Computed values

L12 MnNi3, uniaxial strain ∥ [001]: +2% by r²SCAN (remark: without LO-TO splitting) → top optical phonon 298 cm-1
Hf3 In2 Ti5 [C2, No. 5] by r²SCAN → density 8.502 g/cm³, mean distance to the nearest neighbour 2.914 Å, lattice constant a 5.151 Å, lattice constant b 15.28 Å, lattice constant c 5.150 Å, β of the conventional cell 104.5 °
Mg1 Pt2 W1 [P4/mmm, No. 123] by SCAN+rVV10 → density of states within about 0.2 eV of the Fermi level 0.404 states/eV per atom
C1 Ge1 Si4 [Imm2, No. 44], at the lattice parameters of SnSi4C by HSE06 (remark: doubtful) → calculated band gap 0.29 eV
Ga1 In5 P5 Sb1 [Pmm2, No. 25] by TPSS → calculated smallest direct gap 0.174 eV
Ag1 In1 Mg2 Se4 [I-42m, No. 121], -1.5% equibiaxial strain in (100) by DD-r²SCANH → calculated smallest direct gap 2.674 eV
Nb1 Ni1 [P21/m, No. 11] by r²SCAN → volume 14.1 Å³/atom
Rb4SeTe [R-3m], -3.6% biaxial strain in the (11-20) plane by HSE06 → calculated band gap 2.62 eV
BaHfP2O8 [C2/m], -1.5% uniaxial strain along [001] by r²SCAN → lattice constant a 8.589 Å, lattice constant b 5.331 Å, lattice constant c 7.772 Å, density 4.727 g/cm³, mean distance to the nearest neighbour 1.677 Å, shortest distance from P to its first shell of neighbours 1.508 Å
cubic platinum dibismuthide by LAK → volume 27.9 Å³/atom; vs measured: volume = 25.09 Å³/atom (diffraction)
Cu1 In4 Ni1 [P4/mmm, No. 123], at a pressure of 3 GPa by PBEsol (remark: without LO-TO splitting) → top optical phonon 210 cm-1
Cl2 H1 Y1 [P63/mmc, No. 194], at the lattice parameters of LaHCl2 by r²SCAN+D3(BJ) (remark: without LO-TO splitting) → top optical phonon 910 cm-1